Computed values

We ran PBEsol on Ba2SrTi3O9 [Cm] (+3% shear strain between [001] and [100]) and found that its conduction-band effective mass is 0.80 m_e.
When Ga3BN3As [Cm] (at 9 GPa) is calculated with r²SCAN, the density of states within about 0.2 eV of the Fermi energy is 0.099 states/eV per atom.
When SrHfSb2 [R-3m] is calculated with PBEsol, the volume is 29 A^3/atom.
When Ba2Ag2ZnO2S2 [I4/mmm] is calculated with SevenNet-0+D3(BJ) (machine-learned potential), the lowest q = 0 optical phonon frequency ν_opt (minus sign if imaginary) is 42.84 cm^-1.
When Hf3ZrO8 [P-4m2] (-2% (001) biaxial strain) is calculated with SevenNet-l3i5 (machine-learned potential), the volume is 11 A^3/atom.
When In4MnPd5 [P4/mmm] (keeping the Mg4MnPd5 lattice) is calculated with MS-B86bl, the spin polarisation of the electronic states near the Fermi level is -11.11 % and the highest spin magnetic moment among all atomic sites is 3.969 μ_B.
When LiBC4N4 [P-43m] is calculated with HSE06, the volume is 17 A^3/atom.
When CsY2TlTe4 [P-6m2] (-1.2% (0001) biaxial strain) is calculated with HSE12, the calculated direct gap E_g,dir is 2.706 eV.
We ran N12 on VCuSn2 [P4/mmm] (remark: not the ground state; doubtful) and found that its density of states within about 0.2 eV of the Fermi energy is 0.914 states/eV per atom, its average Fermi velocity is 3.750 10⁵ m/s, its VRH shear modulus G is 21.49 GPa, its VRH Young's modulus is 60.42 GPa, its elastic constant C11 is 140.1 GPa and its elastic constant C12 is 76.16 GPa.
When MoCo2CuAl4 [R-3m] is calculated with r²SCAN, the volume is 13 A^3/atom.
When BaTa4O6 [P4/mmm] is calculated with SevenNet-0 (machine-learned potential), the formation energy from the elements is -2.5 eV/atom.
When TaWNb2Si4P4 [I4mm] is calculated with rev-vdW-DF2, the density of states within about 0.4 eV of the Fermi energy is 0.241 states/eV per atom.
When C26H12Br4FeO2S12 [C2/c] (-2% (001) biaxial strain) is calculated with r²SCAN+D3(BJ), the cell length a is 38.78 Å, the b-axis lattice constant is 6.772 Å, the c-axis length is 13.21 Å, the ρ_calc is 2.199 g/cm³, the average nearest-neighbor distance is 1.402 Å and the minimum first-shell coordination distance d_min of H is 1.078 Å. In experiments on C26H12Br4FeO2S12 (C2/c), a = 39.69, b = 7.01, c = 13.14 Å (296.1 K, X-ray diffraction, on the paper's own axes).
When Co3Ag2Cu2 [Cm] is calculated with MVS, the magnetization M is 0.8 μB per atom.
When Au (-1.5% (111) biaxial strain) is calculated with LDA, the density of states within about 0.2 eV of the Fermi energy is 0.277 states/eV per atom, the average Fermi velocity is 13.58 10⁵ m/s and the mean in-plane normal stress in the tension-positive convention is -3.555 GPa.
When EuAuZn2Ge [I4mm] is calculated with PET-OMat-S (machine-learned potential), the formation energy from the elements is -0.5 eV/atom.